First-principles data

Q: What does WC give for Cs3KPt2H4 [P-4m2]?
A: The cell volume per atom is 27.3 Å³/atom.

Q: What does vdW-DF2 give for ZrSe2I2 [C2/m]?
A: The cell volume per atom is 36.3 Å³/atom.

Task: estimate the PET-MAD-S 1.6 (machine-learned potential) result for CuScSe2 [P3m1].
Answer: cell volume per atom 24.1 Å³/atom

Q: What does GGA-PBEsol give for In2Ga3AsSb4 [Imm2]?
A: The cell volume per atom is 29.6 Å³/atom.

Task: estimate the r2SCAN meta-GGA result for In6AlAs6Sb [R3m] (at 4 GPa).
Answer: cell volume per atom 26.9 Å³/atom

Q: What does GGA-PBEsol give for Mg4NbO5 (magnesium niobium oxide) [I4/m]?
A: The cell volume per atom is 9.8 Å³/atom.

Q: What does BEEF-vdW give for AlB2-type MgB2 [P6/mmm]?
A: The cell volume per atom is 9.6 Å³/atom.
In the lab, it shows a volume of 9.68 Å³/atom (diffraction).

Q: What does r2SCAN meta-GGA give for Sn3ZnSe4 (tin zinc selenide) [Amm2]?
A: The cell volume per atom is 26.9 Å³/atom.